- MnH2 in I4/mmm, at 15 GPa: DFT-LDA (remark: not the ground state) density of states within about 0.4 eV of the Fermi energy 0.783 states/eV per atom, largest on-site spin moment 0.000 μ_B
- Cd3LaZr2 in P4/mmm, on the lattice of Mg3LaZr2: DFT-LDA calculated bandgap 0.00 eV
- C3H3IO2 in Cmce: r2SCAN+rVV10 conduction-band effective mass 1.91 m_e
- Sn2C3 in Imm2: r²SCAN (remark: doubtful: it includes the strain energy of another functional's geometry) E_form 1.16 eV/atom
- Ta2TiSi2C5 in P3m1, at 15 GPa: r²SCAN density of states within about 0.2 eV of the Fermi energy 0.323 states/eV per atom
- Na3Mn2BiO6 in C2, +1.5% biaxial strain in the (001) plane: r²SCAN net magnetization 0.00 Bohr magnetons per atom
- W2B in I4/mcm, at 6 GPa: r²SCAN atomic volume 12.1 A^3/atom; vs measured: W2B (I4/mcm) at ambient pressure: volume 12.26 Å³/atom (diffraction)
- MoCrSb4 in Cm, +2.4% biaxial strain in the (001) plane: r²SCAN lattice constant a 10.37 Å, b-axis length 3.801 Å, unit cell dimension c 8.173 Å, mass density 7.782 g/cm^3, mean distance to the closest neighbouring atom 2.813 Å, shortest Cr–neighbor distance in the first coordination shell 2.755 Å
- Ta4Ge3P in R-3m: DFT-LDA density of states within about 0.2 eV of the Fermi energy 0.388 states/eV per atom
- Sc3Fe2RuSi3 in Amm2, -3.6% biaxial strain in the (001) plane, other dimensions held: GGA-PBEsol mean distance to the closest neighbouring atom 2.417 Å, shortest Sc–neighbor distance in the first coordination shell 2.559 Å, longest Sc–X distance (X = first-shell neighbor) 2.905 Å
- Ba3AlO4F in I4/mcm: r²SCAN E_form -3.32 eV/atom
- Ru3Ga2B2 in Cmmm, +1.2% uniaxial strain along [001]: GGA-PBEsol atomic volume 11.3 A^3/atom
- CoRu2Sb in Fm-3m: GGA-PBEsol atomic volume 14.2 A^3/atom
- Mo2ReS4Se2 in Cm: r2SCAN+rVV10 density of states within about 0.2 eV of the Fermi energy 0.553 states/eV per atom
- La2RhCuB2N2 in P-4m2: BLYP atomic volume 14.6 A^3/atom
- LaSnO2Br in Cm: GGA-PBEsol total energy with respect to the I4mm-ordered phase 26.07 meV per atom, direction-averaged hole mass mh (harmonic mean) 1.084 m_e
- IrN2 in Pnnm: MACE-MPA-0 (machine-learned potential) E_form 0.39 eV/atom
- YS2 in C2/m: GGA-PBEsol bulk modulus K 77 GPa
- ordered Mg0.5Zn0.5S in P-4m2, +1.5% biaxial strain in the (001) plane, other dimensions held: HSE calculated Eg^dir 3.615 eV, strain-induced change in total energy 3.873 meV per atom, half-trace of the in-plane stress tensor (compression negative) 2.086 GPa
- Ta4Mo in I4/m: r²SCAN atomic volume 17.6 A^3/atom
- BaSrZnBi2 in Cmc21: GGA-PBEsol E_form -0.73 eV/atom
- Cs2NaZnF6 in Fm-3m, -0.5% biaxial strain in the (111) plane: r2SCAN+SOC strain-induced change in total energy 0.198 meV per atom, half-trace of the in-plane stress tensor (compression negative) -0.425 GPa
- MgNi8 in I4/mmm: GGA-PBEsol density of states within about 0.2 eV of the Fermi energy 1.558 states/eV per atom, spin polarization ratio near the Fermi energy -72.46 %, largest on-site spin moment 0.542 μ_B
- LiAlSe2 in I-42d, -2.4% uniaxial strain along [100]: r²SCAN atomic volume 23.0 A^3/atom